Computed values

When ordered Mg0.5Zn0.5O [Cm] (+1% (010) biaxial strain) is calculated with GGA-PBEsol, the computed lowest direct band-gap energy E_dir is 1.687 eV. As measured, Mg0.5Zn0.5O (alloy, P63mc) has a band gap of 4.5 eV (film).
We ran GGA-PBEsol on LuScO3 [R3m] (on the lattice of InScO3) (remark: doubtful) and found that its computed lowest direct band-gap energy E_dir is 3.489 eV.
When ordered AlP0.25As0.25Sb0.5 [P3m1] is calculated with GGA-PBEsol, the Debye temperature from elastic wave velocities is 332.7 K.
We ran WC on sinoite (disilicon dinitride oxide) and found that its direction-averaged hole mass m_h (harmonic mean) is 2.071 m_e.
We ran r²SCAN on Ti2SiGe3 [P3m1] (on the lattice of Sn2SiGe3) and found that its DOS near E_F (about ±0.4 eV) is 0.385 states/eV per atom.
When Fe2PtNi5 [Pmmm] is calculated with EAM (force field), the wavenumber of the lowest-lying optical phonon at the Brillouin zone centre (negative if imaginary) is 111.5 1/cm.
We ran PET-OMat-S (machine-learned potential) on InAlN2 [Pmc21] and found that its average volume per atom is 13.1 Å³ per atom.
When YPbPS [P4/mmm] (-1.5% (001) biaxial strain) is calculated with MACE-MPA-0 (machine-learned potential), the average volume per atom is 24.2 Å³ per atom.
When Ta2VC3 [Immm] (+1.2% (001) biaxial strain) is calculated with r²SCAN, the unit cell dimension a is 3.137 Å, the lattice constant b is 4.440 Å, the c-axis lattice parameter is 9.225 Å, the crystal density is 11.60 g/cm3, the mean nearest-neighbour distance is 2.179 Å and the minimum distance from V to its nearest neighbors is 2.172 Å.
We ran GGA-PBEsol on ordered In0.75Al0.25P0.75As0.25 [P1] and found that its crystal density is 4.540 g/cm3, its mean nearest-neighbour distance is 2.450 Å, its unit cell dimension a is 7.118 Å, its lattice constant b is 7.126 Å and its c-axis lattice parameter is 8.243 Å.
We ran GGA-PBEsol on PdTe2 [P-3m1] (+2.25% shear strain between [1-100] and [0001]) and found that its DOS near E_F (about ±0.2 eV) is 0.484 states/eV per atom, its energy relative to the unstrained structure is 0.724 meV per atom and its stress in shear is 0.523 GPa.
We ran GGA-PBE on Pb2AlTaO6 [P4/mmm] (+4.5% shear deformation between [001] and [110]) and found that its average electron effective mass is 0.42 m_e.
When Co3In2Bi2 [C2/m] is calculated with r²SCAN, the crystal density is 9.956 g/cm3, the mean nearest-neighbour distance is 2.543 Å, the unit cell dimension a is 12.82 Å, the lattice constant b is 4.071 Å, the c-axis lattice parameter is 5.489 Å and the conventional unit cell angle β is 106.2 deg.
We ran GGA-PBEsol on TaSi5C6 [P3m1] and found that its average volume per atom is 11.0 Å³ per atom.
When NbSiC2 [Pm] is calculated with DFT-LDA, the average volume per atom is 11.8 Å³ per atom.
When Ni4Ta4Ge7 [I4/mmm] is calculated with GGA-PBE, the net magnetization is 0.00 μB per atom.
When FePtNi6 [P4/mmm] is calculated with SevenNet-l3i5 (machine-learned potential), the compression modulus is 223 GPa.
We ran DFT-LDA on W2Hf2SeSTe6 [Pm] (remark: doubtful: it includes the strain energy of another functional's geometry) and found that its formation energy from the elements is -0.49 eV atom⁻¹.
We ran GGA-PBEsol on BaReO3 [P63mc] (+2% (0001) biaxial strain) and found that its DOS near E_F (about ±0.2 eV) is 0.489 states/eV per atom, its energy relative to the unstrained structure is 4.949 meV per atom and its mean in-plane stress (negative in compression) is 2.712 GPa.
When a freestanding sheet of ordered In0.5Ga0.5S is calculated with PET-OMat-S (machine-learned potential) (remark: without LO-TO splitting), the highest Γ-point phonon frequency is 306 1/cm.
We ran DFT-LDA on α-manganese sulfide [Fm-3m] (lattice fixed to that of MnSe) (remark: doubtful) and found that its net magnetization is 2.18 μB per atom.
When ordered Hf0.25Zr0.75O2 [P-4m2] (uniaxially strained by +2% along [110]) is calculated with GGA-PBEsol, the average volume per atom is 11.2 Å³ per atom.
When TaNbN2 [Imm2] is calculated with MACE-MPA-0 (machine-learned potential) (remark: without LO-TO splitting), the highest Γ-point phonon frequency is 509 1/cm.
We ran GW (G0W0@LDA) on CsPbI2Br perovskite [P4/mmm] and found that its computed lowest direct band-gap energy E_dir is 2.266 eV.